Calculated properties

[r2SCAN+U+rVV10] Mo2Rb3Br9 (P63/mmc): computed band gap = 3.01 eV
[DFT-r2SCAN] Zr4SiC3 (P63/mmc), (10-10) surface: surface energy = 1.90 J/m²
[anisotropic Eliashberg theory in r2SCAN] Ti10Ge3As3 (P-62m): superconducting temperature by anisotropic Eliashberg theory in r2SCAN, with any correction for spin-orbit coupling = 0.3 K
[DFT-PBEsol] ZnAg2SiSe3S (Cm), temperature: 300: lattice thermal conductivity along c at 300 K by the Boltzmann equation in PBEsol = 0.59 W/(m K)
[r2SCAN+rVV10] Hf2AsTe2 (R-3m): shear modulus = 28 GPa, Young's modulus = 69 GPa
[r2SCAN+rVV10] CaMo6Te8 (R-3) (remark: with spin-orbit coupling): energy above competing phases = 33 meV/atom
[DFT-r2SCAN] Pb3Ti2O7 (Imm2): volume = 14.6 Å³ per atom
[r2SCANh] Nb4TiBaO13 (Cmcm): energy of formation = -3.07 eV per atom
[HSE06, with r2SCAN's spin-orbit correction and a shift set by hand] spinel Mg2GeO4, wavelength: 193, thickness: 1200, diameter: 40, bias: 3, gap: HSE06, bands: semilocal, shift: 1 (remark: with an input set by hand): computed band gap in the photodiode = 6.21 eV
[DFT-HSE06] TiHf2O6 (P42/mnm): energy of formation = -3.44 eV per atom
[Boltzmann equation in r2SCAN+rVV10] Ba2SbBr (R-3m): share of the lattice thermal conductivity that is tunnelling between modes at 300 K by the Boltzmann equation in r2SCAN = 4.18 %, ratio of the best direction's lattice thermal conductivity to the worst's at 300 K by the Boltzmann equation in r2SCAN = 1.77, lattice thermal conductivity in its worst direction at 300 K by the Boltzmann equation in r2SCAN = 1.01 W/(m K), mean width of the phonons, as a share of their frequency, at 300 K by the Boltzmann equation in r2SCAN = 2.73 %, mean lattice thermal conductivity at 300 K by the Boltzmann equation in r2SCAN = 1.53 W/(m K)
[r2SCAN+rVV10] ErKTe2 (R-3m): shear modulus = 21 GPa, Young's modulus = 53 GPa
[DFT-r2SCAN] SrGa3Ge (I4mm), (100) surface: surface energy = 0.60 J/m²
[DFT-PBEsol] Nb7BaO9 (P4/mmm): shear modulus = 131 GPa, Young's modulus = 328 GPa
[DFT-r2SCAN] TaTiSe (P4/nmm): volume = 19.1 Å³ per atom
[DFT-r2SCAN] Ru2Mo (Cmcm): net moment = 0.00 μB per atom
[Boltzmann equation in the hybrid HSE06, with Ga's mass set to 38] GaSc2P (Cmcm), temperature: 300, mass of: Ga, mass: 38.0 (remark: without scattering by electrons; metallic, and in good metals electrons carry most of the heat; the lattice part leaves out scattering by electrons, so may be too high): lattice thermal conductivity along b at 300 K by the Boltzmann equation in HSE06, with one element's mass changed = 6.69 W/(m K), lattice thermal conductivity along c at 300 K by the Boltzmann equation in HSE06, with one element's mass changed = 19.45 W/(m K)
[r2SCAN+rVV10] YMo2SbO9 (C2/c), (10-1) surface: surface energy = 0.58 J/m²
[r2SCAN with independent particles and HSE06's gap] ordered Cd0.25Zn0.75Se (P-43m): spread of the onset of absorption between polarisations = 0.00 eV, electronic permittivity by independent particles = 6.12
[Boltzmann equation in r2SCAN, with S's mass set to 8] Ba2S3 (I41md), temperature: 300, grain: 20, mass of: S, mass: 8.0: mean lattice thermal conductivity in grains of 20 nm at 300 K by the Boltzmann equation in r2SCAN, with one element's mass changed = 0.67 W/(m K)
[DFT-r2SCAN] (331) ordered PdIn0.5Al0.5 surface (Fm-3m): surface energy = 1.14 J/m²
[r2SCAN+rVV10] Nb2SrRbO6 (P4/mmm): density = 5.79 g/cm³, energy above competing phases = -30 meV/atom, cohesive energy = 6.35 eV/atom, states at Fermi level = 0.18 per eV per atom
[linear response in r2SCAN] Ti2Sc2N3 (C2/m): electron-phonon coupling λ = 0.34
[r2SCAN0] Zn3V2O8 (Cmce): computed least direct gap = 5.66 eV, density = 4.99 g/cm³, energy above competing phases = 2 meV/atom [experiment: band gap 2.96 eV (powder, UV-vis absorption edge with integrating sphere), density 5000 kg/m³]